Simulation summary

formula, space group, system, experiment, theory, remark, result
BiVTe4, P-6m2, -, -, PBE+D3(BJ), -, lattice constant a 3.630 Å; length of lattice vector c 14.26 Å; density 7.859 g/cc; average distance from each atom to its closest neighbor 2.927 Å
InSc2BN4, Cm, -, -, DFT-PBEsol, -, lattice constant a 11.40 Å; b 3.434 Å; length of lattice vector c 5.737 Å; density 4.570 g/cc; average distance from each atom to its closest neighbor 1.832 Å; angle β between the conventional lattice vectors a and c 118.5 deg
Hf2Zr3MoN6, Cm, -, -, DFT-PBE, -, lattice constant a 12.28 Å; b 3.121 Å; length of lattice vector c 7.721 Å; density 9.664 g/cc; average distance from each atom to its closest neighbor 2.239 Å; angle β between the conventional lattice vectors a and c 109.7 deg
HSnPO3, -, two-dimensional (2D) nanosheet, -, DFT (r2SCAN), -, lattice constant a 4.610 Å; b 6.243 Å; height difference Δz between the highest and lowest atoms 4.675 Å; shortest bond length from Sn to its first coordination sphere 2.115 Å; longest Sn bond length in the first coordination shell 2.170 Å
FeRuCo2Ni2, Pm, uniaxially strained by -1% along [010], -, DFT-PBE, -, lattice constant a 4.423 Å; b 2.512 Å; length of lattice vector c 6.229 Å; density 9.409 g/cc; average distance from each atom to its closest neighbor 2.498 Å; shortest bond length from Fe to its first coordination sphere 2.512 Å
InGa2AlO6, R3, "biaxial ε_∥ = +0.75%, (0001) plane", -, DFT-PBE, -, lattice constant a 5.162 Å; length of lattice vector c 13.70 Å; density 5.945 g/cc; average distance from each atom to its closest neighbor 1.958 Å; shortest bond length from Al to its first coordination sphere 1.897 Å; longest Al bond length in the first coordination shell 2.021 Å
BaSnF4, P4/nmm, -, "a = 4.352 Å (298 K, neutron powder diffraction), density = 5.15 g/cm³ (tetragonal, X-ray density)", PBE+D3(BJ), -, lattice constant a 4.403 Å; length of lattice vector c 10.87 Å; density 5.232 g/cc; average distance from each atom to its closest neighbor 2.343 Å; shortest bond length from F to its first coordination sphere 2.096 Å; longest F bond length in the first coordination shell 2.640 Å
MoO3, Pm-3m, -, MoO3 (Pnma): density = 4.69 g/cm³ (298 K), DFT-PBEsol, -, lattice constant a 3.788 Å; density 4.396 g/cc; average distance from each atom to its closest neighbor 1.894 Å
AsF5, I4/m, "biaxial ε_∥ = -1.6%, (001) plane", -, PBE+D3(BJ), doubtful, lattice constant a 6.430 Å
BaPb3, R-3m, "biaxial ε_∥ = -2.25%, (0001) plane", "unstrained BaPb3 (Mg3In type, R-3m): density = 9.62 g/cm³ (single crystal, X-ray density, single-crystal X-ray diffraction); unstrained BaPb3 (R-3m): a = 7.291, c = 25.644 Å (diffraction)", DFT (r2SCAN), -, lattice constant a 7.227 Å; length of lattice vector c 26.44 Å; density 9.482 g/cc; average distance from each atom to its closest neighbor 3.358 Å; shortest bond length from Pb to its first coordination sphere 3.149 Å; longest Pb bond length in the first coordination shell 4.078 Å
Li2MnFeO4, P2, uniaxially strained by -0.75% along [010], -, DFT-PBEsol, -, lattice constant a 2.863 Å; b 5.858 Å; density 4.536 g/cc; average distance from each atom to its closest neighbor 1.971 Å; shortest bond length from Fe to its first coordination sphere 1.903 Å; mean strain normal to the load axis 0.222 %
WRuCuAl, Pmmm, at 2.5 GPa, -, DFT (r2SCAN), -, lattice constant a 2.961 Å; b 4.301 Å; length of lattice vector c 4.335 Å; density 11.29 g/cc; average distance from each atom to its closest neighbor 2.611 Å; shortest bond length from Al to its first coordination sphere 2.611 Å
MgCdZn4O6, Cm, uniaxially strained by -1.6% along [010], -, DFT-PBE, -, lattice constant a 17.61 Å; b 3.285 Å; length of lattice vector c 5.385 Å; density 5.268 g/cc; average distance from each atom to its closest neighbor 2.007 Å; shortest bond length from Mg to its first coordination sphere 1.946 Å
Hf4WC5, R-3m, "biaxial ε_∥ = +0.5%, (0001) plane", -, DFT-PBEsol, -, lattice constant a 3.229 Å; length of lattice vector c 39.30 Å; density 13.45 g/cc; average distance from each atom to its closest neighbor 2.265 Å; shortest bond length from Hf to its first coordination sphere 2.285 Å; longest Hf bond length in the first coordination shell 2.305 Å
InGa3N3Sb, P3m1, -, -, rVV10, -, lattice constant a 3.246 Å; length of lattice vector c 14.62 Å; density 6.073 g/cc; average distance from each atom to its closest neighbor 2.117 Å; shortest bond length from In to its first coordination sphere 2.277 Å; longest In bond length in the first coordination shell 2.277 Å
Ba2NiSn2O7, P1, -, -, PBE+U, -, lattice constant a 5.870 Å; b 8.656 Å; length of lattice vector c 8.813 Å